Calculated properties

Crystal & Space group & System & experiment & Method & Remark & Result \\
\hline
Al2 Ga1 In1 O6 & R3 & [11-20] axis strained by +1.6%, remaining dimensions unchanged & - & DFT (PBEsol) & - & electron effective mass m* 0.30 m_0 \\
Hg1 P2 & P4$_{3}$2$_{1}$2 & - & - & DFT (PBEsol) & - & B$_{0}$ 66 GPa \\
Mg1 O2 Zn1 & C2/m & at p = 7.5 GPa & - & DFT (r2SCAN) & - & unit-cell parameter a 9.815 Å; unit cell dimension b 2.960 Å; cell length c 5.117 Å; theoretical density 5.522 g/cm3; mean nearest-neighbour distance 2.081 Å; minimum distance from Zn to its nearest neighbors 2.100 Å \\
Bi1 In1 O2 S1 & I4mm & - & - & DFT (r2SCAN) & doubtful: it includes the strain energy of another functional's geometry & heat of formation -1.09 eV per atom \\
In2Ge2O7 & Fd-3m & -1% biaxial strain in the (110) plane & - & DFT (PBE) & - & strain energy 2.083 meV per atom; mean in-plane stress σ$_{∥}$ (positive = tensile) -3.096 GPa \\
As2 Co1 Mn1 & Pmn2$_{1}$ & - & - & DFT (PBEsol) & - & net spin moment 0.29 μ_B/atom \\
NbMoSeSTe2 & P3m1 & - & - & rev-vdW-DF2 & - & volume per atom 22.7 Å3/atom \\
Hf2 O6 Sn1 Sr1 & P4/mmm & - & - & MACE-MPA-0 (machine-learned potential) & - & volume per atom 14.2 Å3/atom \\
iron palladium (FePd) & R-3m & - & - & MACE-MPA-0 (machine-learned potential) & - & volume per atom 14.1 Å3/atom \\
Li4BaSe2I2 & P4/mmm & - & - & HSE06@PBE & - & calculated bandgap energy 2.30 eV \\
Ru2CoPdSi8 & R-3m & - & - & DFT (PBE) & - & volume per atom 14.8 Å3/atom \\
CdZn3O4 & P3m1 & - & CdZn3O4 (alloy, P63mc): band gap 2.46 eV (film, near-band-edge luminescence) & LAK & - & calculated E$_{g}$^dir 0.734 eV \\
Mg2 Mn1 O6 Ti1 & P4/mmm & - & - & PBE+U & not the ground state; doubtful & DOS within ~0.2 eV of E$_{F}$ 0.122 states/eV per atom; spin polarisation of the electronic states near the Fermi level 16.02 % \\
tetragonal bismuth(III) oxychloride & - & +1% [001] uniaxial strain & unstrained BiOCl (P4/nmm): band gap 3.22 eV & HSE06@PBE & - & calculated bandgap energy 3.62 eV \\
O12 Re1 W3 & Cm & at p = 5 GPa & - & DFT (r2SCAN) & - & DOS within ~0.4 eV of E$_{F}$ 0.116 states/eV per atom \\
In3 Sn1 & Cmmm & +0.75% (010) biaxial strain & - & DFT (PBE) & - & frequency of the lowest Γ-point optical mode (negative values denote imaginary frequencies) 12.63 1/cm \\
Ga1 In1 P2 & P3m1 & -1.5% (0001) biaxial strain & - & MACE-MPA-0+D3(BJ) (machine-learned potential) & - & volume per atom 22.6 Å3/atom \\
tantalum monophosphide (TaP) & P-6m2 & - & - & DFT (r2SCAN) & - & DOS within ~0.2 eV of E$_{F}$ 0.142 states/eV per atom \\
MgTiO3 & P4mm & at 10 GPa & - & DFT (LDA) & doubtful & hole effective mass m$_{h}$* harmonically averaged over directions 1.415 m_0 \\
Hf1 N3 Nb1 Ti1 & P-3m1 & ordered P-3m1 structure with 33% unlike-atom pairs & - & MS2 & doubtful: it includes the strain energy of another functional's geometry & heat of formation -1.59 eV per atom \\
Cl2 Cu1 H4 O4 Pb2 & P4mm & - & a = 5.88, c = 5.5 Å (diffraction), density 5.48 g/cm³ (diaboleite, single crystal, calculated from measured cell, X-ray cell) & DFT (PBEsol) & - & unit-cell parameter a 5.823 Å; cell length c 5.464 Å; theoretical density 5.529 g/cm3; mean nearest-neighbour distance 1.503 Å; minimum distance from Cl to its nearest neighbors 2.246 Å; longest Cl bond length in the first coordination shell 2.517 Å \\
Hf1 S2 Se2 Zr1 & - & ultrathin sheet, ε$_{biax}$ = +1% in plane & - & DFT (PBE) & - & strain energy 2.156 meV per atom; avg. in-plane σ$_{2D}$ (tension > 0) 0.846 N/m \\
half-Heusler HfNiSi & - & [001] axis strained by +2.25%, remaining dimensions unchanged & - & DFT (PBEsol) & - & mean nearest-neighbour distance 2.502 Å; minimum distance from Hf to its nearest neighbors 2.502 Å; longest Hf bond length in the first coordination shell 2.502 Å \\
TiSe2O6 & P21/c & +1.5% biaxial strain in the (100) plane & - & DFT (PBE) & - & calculated bandgap energy 2.52 eV \\